According to DFT (r2SCAN), smithsonite (ZnCO3) has an isotropic shear modulus of 58.0 GPa, an isotropic Young's modulus of 152 GPa, an isotropic Poisson's ratio of 0.313, an elastic constant C11 of 267 GPa, an elastic constant C12 of 119 GPa and an elastic constant C13 of 83.6 GPa.

According to OFR2, L12 Rh3Nb has an isotropic shear modulus of 161 GPa, an isotropic Young's modulus of 405 GPa, an isotropic Poisson's ratio of 0.258, an elastic constant C11 of 439 GPa, an elastic constant C12 of 199 GPa and an elastic constant C13 of 199 GPa.

At the HSE06+D3 level, hexagonal ReB4 (No. 194) shows an isotropic shear modulus of 270 GPa, an isotropic Young's modulus of 645 GPa, an isotropic Poisson's ratio of 0.194, an elastic constant C11 of 661 GPa, an elastic constant C12 of 144 GPa and an elastic constant C13 of 122 GPa.

At the LAK level, orthorhombic Be4Si2O9H2 (No. 36) shows an isotropic shear modulus of 80.4 GPa, an isotropic Young's modulus of 182 GPa, an isotropic Poisson's ratio of 0.134, an elastic constant C11 of 237 GPa, an elastic constant C12 of 16.4 GPa and an elastic constant C13 of 30.3 GPa.

At the RPBE level, alpha-CsCl (No. 221) shows an isotropic shear modulus of 3.90 GPa, an isotropic Young's modulus of 10.3 GPa, an isotropic Poisson's ratio of 0.326, an elastic constant C11 of 26.4 GPa, an elastic constant C12 of 1.6 GPa and an elastic constant C13 of 1.6 GPa. In the lab, CsCl (Pm-3m) shows a shear modulus of 9.91 GPa (CsCl type, 293 K, Hill average from single-crystal constants, ultrasonic pulse), a Young's modulus of 25 GPa (cubic, 293 K, polycrystal average from single-crystal data), a Poisson's ratio of 0.27 (cubic, 293 K, polycrystal average from single-crystal data), a C11 of 36.44 GPa (single crystal, 298 K) and a C12 of 9.2 GPa (single crystal, 293 K, ultrasonic).

According to DFT (LDA), η-TiNi3 (P63/mmc) has an isotropic shear modulus of 116 GPa, an isotropic Young's modulus of 300 GPa, an isotropic Poisson's ratio of 0.289, an elastic constant C11 of 405 GPa, an elastic constant C12 of 164 GPa and an elastic constant C13 of 140 GPa.

At the hybrid DFT (HSE06) level, zinc-blende GaSb (F-43m) shows an isotropic shear modulus of 35.9 GPa, an isotropic Young's modulus of 88.1 GPa, an isotropic Poisson's ratio of 0.225, an elastic constant C11 of 87.0 GPa, an elastic constant C12 of 36.7 GPa and an elastic constant C13 of 36.7 GPa. In experiments on it, the shear modulus is 34.2 GPa (isotropic average of measured elastic constants), the Young's modulus is 76 GPa (sphalerite), the Poisson's ratio is 0.31 (zincblende), the C11 is 88.42 GPa (zincblende, 298 K) and the C12 is 40.4 GPa (ZnS type, single crystal, adiabatic).

According to DFT-PBEsol, Sr(NO3)2 (Pa-3) has an isotropic shear modulus of 13.4 GPa, an isotropic Young's modulus of 35.5 GPa, an isotropic Poisson's ratio of 0.330, an elastic constant C11 of 46.0 GPa, an elastic constant C12 of 29.2 GPa and an elastic constant C13 of 29.2 GPa. When it is measured, the shear modulus is 11.5 GPa (293 K, Hill average of single-crystal elastic constants), the Young's modulus is 30.9 GPa (293 K, Hill average of single-crystal elastic constants), the Poisson's ratio is 0.302 (298 K, Hill average of single-crystal elastic constants), the C11 is 42.55 GPa (cubic, single crystal, 293 K) and the C12 is 29.2 GPa (at 293 K).

At the rVV10 level, 211 MAX phase AlNb2C shows an isotropic shear modulus of 112 GPa, an isotropic Young's modulus of 277 GPa, an isotropic Poisson's ratio of 0.235, an elastic constant C11 of 304 GPa, an elastic constant C12 of 95.0 GPa and an elastic constant C13 of 119 GPa. Measurements on it find a shear modulus of 117 GPa (polycrystal, ultrasonic speeds of sound), a Young's modulus of 294 GPa (ceramic) and a Poisson's ratio of 0.21 (polycrystal, ultrasonic speeds of sound).

According to HSEsol, orthorhombic Zn2Ca (No. 74) has an isotropic shear modulus of 27.6 GPa, an isotropic Young's modulus of 69.4 GPa, an isotropic Poisson's ratio of 0.258, an elastic constant C11 of 116 GPa, an elastic constant C12 of 11.4 GPa and an elastic constant C13 of 31.6 GPa.

According to DFT-PBE, delafossite CoPdO2 (R-3m) has an isotropic shear modulus of 85.6 GPa, an isotropic Young's modulus of 225 GPa, an isotropic Poisson's ratio of 0.315, an elastic constant C11 of 305 GPa, an elastic constant C12 of 116 GPa and an elastic constant C13 of 131 GPa.

According to revPBE+D3, scheelite-type MoBaO4 (No. 88) has an isotropic shear modulus of 24.3 GPa, an isotropic Young's modulus of 63.9 GPa, an isotropic Poisson's ratio of 0.312, an elastic constant C11 of 88.7 GPa, an elastic constant C12 of 48.6 GPa and an elastic constant C13 of 39.7 GPa.

According to vdW-DF-cx, α-Mg3Bi2 (P-3m1) has an isotropic shear modulus of 16.6 GPa, an isotropic Young's modulus of 43.6 GPa, an isotropic Poisson's ratio of 0.314, an elastic constant C11 of 63.6 GPa, an elastic constant C12 of 33.9 GPa and an elastic constant C13 of 21.7 GPa. In the lab, Mg3Bi2 (P-3m1) shows a shear modulus of 13.4 GPa (resonant ultrasound spectroscopy) and a Young's modulus of 36 GPa (by resonant ultrasound spectroscopy).

According to DFT-PBE, bcc Fe has an isotropic shear modulus of 86.9 GPa, an isotropic Young's modulus of 227 GPa, an isotropic Poisson's ratio of 0.307, an elastic constant C11 of 284 GPa, an elastic constant C12 of 153 GPa and an elastic constant C13 of 153 GPa. Measurements on it find a shear modulus of 82 GPa (α, 293 K), a Young's modulus of 200 GPa (bcc, 298 K), a Poisson's ratio of 0.293 (bcc), a C11 of 237 GPa (bcc, 250 K) and a C12 of 135.44 GPa (α, single crystal, 300 K, adiabatic).

According to B3LYP, cubic Cr3Si (No. 223) has an isotropic shear modulus of 59.7 GPa, an isotropic Young's modulus of 145 GPa and an isotropic Poisson's ratio of 0.219. When Cr3Si (Pm-3n) is measured, the shear modulus is 137 GPa, the Young's modulus is 351 GPa and the Poisson's ratio is 0.286.

According to DFT (LDA), hcp Sc (No. 194) has an isotropic shear modulus of 36.8 GPa, an isotropic Young's modulus of 92.2 GPa, an isotropic Poisson's ratio of 0.252, an elastic constant C11 of 114 GPa, an elastic constant C12 of 40.6 GPa and an elastic constant C13 of 33.6 GPa. In experiments on it, the shear modulus is 29.7 GPa (α), the Young's modulus is 75.2 GPa (298 K), the Poisson's ratio is 0.279 (α), the C11 is 99.3 GPa (single crystal), the C12 is 45.7 GPa (α, hexagonal close-packed, single crystal, 293 K, adiabatic) and the C13 is 29.4 GPa (single crystal).

At the hybrid DFT (HSE06) level, orthorhombic GaLiO2 (No. 33) shows an isotropic shear modulus of 52.0 GPa, an isotropic Young's modulus of 132 GPa, an isotropic Poisson's ratio of 0.266, an elastic constant C11 of 183 GPa, an elastic constant C12 of 70.1 GPa and an elastic constant C13 of 53.5 GPa.

According to hybrid DFT (HSE06), bixbyite In2O3 (Ia-3) has an isotropic shear modulus of 66.8 GPa, an isotropic Young's modulus of 177 GPa, an isotropic Poisson's ratio of 0.328, an elastic constant C11 of 260 GPa, an elastic constant C12 of 127 GPa and an elastic constant C13 of 127 GPa. Experimentally, In2O3 (phase not stated) has a Young's modulus of 160.03 GPa (film, 298 K, crystallised by plasma bombardment at -800 V bias, on glass, 30 nm indentation depth, nanoindentation).

According to DFT (r2SCAN), Mg10Si3O14(OH)4 (Pnn2) has an isotropic shear modulus of 101 GPa, an isotropic Young's modulus of 250 GPa, an elastic constant C11 of 289 GPa, an elastic constant C12 of 70.6 GPa, an elastic constant C13 of 97.0 GPa and an elastic constant C33 of 296 GPa. Experiment gives Mg10Si3O14(OH)4 (superhydrous B, Pnnm) a shear modulus of 96.99 GPa (Hill average of single-crystal elastic constants).

According to MS2, rock-salt CsH has an isotropic shear modulus of 6.95 GPa, an isotropic Young's modulus of 16.7 GPa, an isotropic Poisson's ratio of 0.204, an elastic constant C11 of 23.3 GPa, an elastic constant C12 of 2.5 GPa and an elastic constant C13 of 2.5 GPa.

At the revPBE+D3 level, fluorite-type Ga2Au shows an isotropic shear modulus of 16.5 GPa, an isotropic Young's modulus of 46.5 GPa, an isotropic Poisson's ratio of 0.410, an elastic constant C11 of 100 GPa, an elastic constant C12 of 79.3 GPa and an elastic constant C13 of 79.3 GPa.

At the r2SCAN+rVV10 level, rock-salt RbCl (No. 225) shows an isotropic shear modulus of 8.69 GPa, an isotropic Young's modulus of 22.6 GPa, an isotropic Poisson's ratio of 0.298, an elastic constant C11 of 46.5 GPa, an elastic constant C12 of 4.6 GPa and an elastic constant C13 of 4.6 GPa. In the lab, it shows a shear modulus of 7.69 GPa (rock salt, 300 K, Hill average of single-crystal elastic constants, resonance), a Young's modulus of 21 GPa (cubic, polycrystal, 293 K), a Poisson's ratio of 0.296 (rock salt, 300 K, Hill average of single-crystal elastic constants, resonance), a C11 of 36.4 GPa (295 K) and a C12 of 6.47 GPa (295 K).

At the vdW-DF2 level, rock-salt SrTe shows an isotropic shear modulus of 20.2 GPa, an isotropic Young's modulus of 49.9 GPa, an isotropic Poisson's ratio of 0.233, an elastic constant C11 of 71.6 GPa, an elastic constant C12 of 10.9 GPa and an elastic constant C13 of 10.9 GPa.

At the DFT (LDA) level, orthorhombic CrOCl (No. 59) shows an isotropic shear modulus of 31.0 GPa, an isotropic Young's modulus of 76.6 GPa, an isotropic Poisson's ratio of 0.236, an elastic constant C11 of 142 GPa, an elastic constant C12 of 27.6 GPa and an elastic constant C13 of 17.5 GPa.

At the DFT-PBEsol level, rock-salt RbF (No. 225) shows an isotropic shear modulus of 14.5 GPa, an isotropic Young's modulus of 37.2 GPa, an isotropic Poisson's ratio of 0.286, an elastic constant C11 of 59.9 GPa, an elastic constant C12 of 13.6 GPa and an elastic constant C13 of 13.6 GPa. As measured, it has a shear modulus of 12.7 GPa (single crystal, Voigt-Reuss-Hill average of single-crystal constants), a Young's modulus of 33.35 GPa (NaCl structure, polycrystal, 298 K, Voigt-Reuss-Hill average of single-crystal constants, from single-crystal elastic constants), a Poisson's ratio of 0.276 (298.15 K), a C11 of 55.3 GPa (295 K) and a C12 of 13.95 GPa (300 K).

At the hybrid DFT (HSE06) level, LuMnO3 (P63cm) shows an isotropic shear modulus of 83.6 GPa, an isotropic Young's modulus of 216 GPa, an isotropic Poisson's ratio of 0.295, an elastic constant C11 of 244 GPa, an elastic constant C12 of 122 GPa and an elastic constant C13 of 131 GPa.

At the revTPSS level, C54 TiSi2 shows an isotropic shear modulus of 123 GPa, an isotropic Young's modulus of 293 GPa, an isotropic Poisson's ratio of 0.190, an elastic constant C11 of 350 GPa, an elastic constant C12 of 31.7 GPa and an elastic constant C13 of 85.4 GPa. As measured, it has a shear modulus of 116.9 GPa (single crystal, Hill average of Nakamura's measured elastic constants), a Young's modulus of 264 GPa (293 K) and a Poisson's ratio of 0.188 (single crystal, Hill average of Nakamura's measured elastic constants).

At the SCAN level, orthorhombic SnCaO3 (No. 62) shows an isotropic shear modulus of 89.9 GPa, an isotropic Young's modulus of 229 GPa, an isotropic Poisson's ratio of 0.272, an elastic constant C11 of 311 GPa, an elastic constant C12 of 104 GPa and an elastic constant C13 of 125 GPa. When it is measured, the shear modulus is 88 GPa (powder, ultrasonic interferometry).

According to DFT-PBEsol, η′-Sn5Cu6 has an isotropic shear modulus of 41.8 GPa, an isotropic Young's modulus of 110 GPa, an isotropic Poisson's ratio of 0.311, an elastic constant C11 of 163 GPa, an elastic constant C12 of 68.0 GPa and an elastic constant C13 of 63.6 GPa. In experiments on it, the shear modulus is 32.68 GPa (293 K, from Young's modulus and Poisson's ratio measured in compression), the Young's modulus is 130 GPa (nanoindentation) and the Poisson's ratio is 0.31 (ultrasonic pulse-echo).

At the LAK level, tetragonal WSi2 shows an isotropic shear modulus of 206 GPa, an isotropic Young's modulus of 476 GPa, an isotropic Poisson's ratio of 0.158, an elastic constant C11 of 450 GPa, an elastic constant C12 of 117 GPa and an elastic constant C13 of 94.7 GPa. Measurements on it find a shear modulus of 204 GPa, a Young's modulus of 467.9 GPa, a Poisson's ratio of 0.14, a C11 of 442.8 GPa, a C12 of 121.7 GPa and a C13 of 81 GPa.

According to BLYP, cubic Cr (No. 229) has an isotropic shear modulus of 107 GPa, an isotropic Young's modulus of 263 GPa, an isotropic Poisson's ratio of 0.229, an elastic constant C11 of 385 GPa, an elastic constant C12 of 50.9 GPa and an elastic constant C13 of 50.9 GPa. Experiment gives Cr (Im-3m) a shear modulus of 115 GPa (handbook value), a Young's modulus of 290 GPa (wire), a Poisson's ratio of 0.21 (polycrystal, 295 K), a C11 of 339.8 GPa (bcc, 298 K) and a C12 of 66 GPa (single crystal).

At the revPBE level, cubic GdB6 (No. 221) shows an isotropic shear modulus of 93.7 GPa, an isotropic Young's modulus of 236 GPa, an isotropic Poisson's ratio of 0.258, an elastic constant C11 of 448 GPa, an elastic constant C12 of 19.8 GPa and an elastic constant C13 of 19.8 GPa. Experiment gives GdB6 (Pm-3m) a Young's modulus of 209 GPa (polycrystal, 96.7% dense), a C11 of 467 GPa (single crystal, 200 K, ultrasonic) and a C12 of 51 GPa (single crystal, 200 K, ultrasonic).